Simulation summary

HSE06 gives Ga2 Ge1 Mg1 N4 (#121) (ε_[001] = -0.5%, uniaxial) (remark: without LO-TO splitting) a highest Γ-point phonon frequency of 746 cm^-1. In the lab, Ca1 Mo1 O4 (I41/a) shows a formation enthalpy of -2.671 eV/atom (298 K, Kubaschewski's thermochemical tables). r2SCAN+D3(BJ)-ATM predicts that Ca1 Mo1 O4 (#13) has a heat of formation of -2.73 eV/atom. r²SCAN gives Bi1 Cs1 F6 Tl2 (#146) a heat of formation of -2.38 eV/atom. r²SCAN predicts that Br2 I1 Na1 (#166) (remark: without LO-TO splitting) has a highest Γ-point phonon frequency of 170 cm^-1. LDA predicts that Hg1 Mg2 Te5 Zn2 (#160) (sheared by +6.75% between the [0001] and [11-20] axes) has an E(ε) − E(0) of 4.892 meV/atom and a shear stress τ of 0.747 GPa. r²SCAN predicts that Ni1 Y2 Zn1 (#38) has a V/N of 21.8 A^3/atom. GAM gives ilmenite-type ZnMnO3 a heat of formation of -1.28 eV/atom. r²SCAN predicts that Cl6 Hg1 Na2 Pb1 (#146) (ε_[1-100] = -1.5%, uniaxial) has a lowest Γ-point phonon frequency excluding acoustic modes (imaginary reported as negative) of 50.87 cm^-1, an orientationally averaged electronic relative permittivity εr,∞ of 3.518 and a direction-averaged n(0) of 1.876. r²SCAN predicts that ordered Mg0.5Zn0.5Te (#115) has a V/N of 31.1 A^3/atom. PET-OMAD-S (machine-learned potential) predicts that Ag1 Au1 O2 (#47) has a lowest Γ-point phonon frequency excluding acoustic modes (imaginary reported as negative) of -28.41 cm^-1. Measurements on PtS (P42/mmc) find a volume of 18.36 Å³/atom (diffraction). LDA gives tetragonal PtS a V/N of 18.1 A^3/atom. PBEsol gives Ca1 K2 S4 Sn2 (#12) a lowest Γ-point phonon frequency excluding acoustic modes (imaginary reported as negative) of 47.76 cm^-1. PET-OMat-S (machine-learned potential) gives Co1 Pd5 (#123) (in the Rh5Co lattice) a highest zone-center phonon frequency of the computed cell of 279.1 cm^-1. Measurements on unstrained Ga2O3 (β, C2/m) find a smallest direct gap of 4.9 eV (ARPES). HSE06 gives β-Ga2O3 (ε_[010] = +1%, uniaxial) a calculated smallest valence-to-conduction band gap at the same k-point of 4.166 eV. PBEsol gives Li1 Mo1 O4 Rb1 (#82) a bulk modulus K of 21 GPa. r2SCAN+rVV10 predicts that S1 Se1 Ti1 (#31) has a V/N of 21.1 A^3/atom. PET-OMat-S (machine-learned potential) gives La2Ag2SiAl (P3m1) a bulk modulus K of 62 GPa. SCAN predicts that Al2 Zr1 (#191) has a density of states within about 0.4 eV of the Fermi energy of 0.427 states/eV per atom. LDA predicts that Au1 Ca1 Cu1 Ge2 (#119) has a calculated band gap of 0.00 eV. PBEsol gives Cu2 Mg1 S4 Si1 (#121) a hole eff. mass (directional harmonic avg.) of 0.615 m_0, a GH of 30.14 GPa, a Hill Young's modulus EH of 80.77 GPa, an elastic tensor component C11 of 113.7 GPa and an elastic tensor component C12 of 76.90 GPa. PBEsol predicts that Ag1 Cd1 La1 P2 (#156) (remark: doubtful) has a static dielectric constant of 26.8. PBEsol predicts that K3SbS2Se2 (Fmm2) has a static dielectric constant of 8.1. LDA predicts that ZrTeSe2S2 (P-1) has a V/N of 23.8 A^3/atom. PBEsol predicts that Rb3WO3F3 (R3) has a heat of formation of -2.56 eV/atom. PET-MAD-S 1.6 (machine-learned potential) gives cubic perovskite CsMgCl3 a lowest Γ-point phonon frequency excluding acoustic modes (imaginary reported as negative) of 90.70 cm^-1. PET-MAD-S 1.6 (machine-learned potential) predicts that H6 Ir1 K2 Na1 (#225) has a longitudinal acoustic velocity (polycrystalline average) of 3.904 km/s, a polycrystalline transverse sound velocity of 2.268 km/s and a θD^el of 318.3 K. r²SCAN predicts that In3Ga2Sb3Te3 (Pmm2) has a CBM effective mass of 0.07 m_0. HSE06 predicts that Ga6 Hf1 Sc1 (#123) has a heat of formation of -0.48 eV/atom. PBEsol+DMFT predicts that Cr1 Ir3 (#221) (ε = +3% along [111], all other strain components zero) has a largest persistent d-electron local moment in the paramagnet of 1.245 μ_B, a largest instantaneous d-shell magnetic moment of 2.394 μ_B and a quasiparticle mass renormalization of 1.948. HSE06 gives As1 Hf2 Mg2 P3 (#6) (at p = 3 GPa) a calculated band gap of 0.00 eV. rVV10 predicts that Pt3Se4Te2 (P3m1) (at 2 GPa) has a lowest Γ-point phonon frequency excluding acoustic modes (imaginary reported as negative) of 34.47 cm^-1. r2SCAN+D4 gives BiSbTe3 (P2/m) a V/N of 34.2 A^3/atom.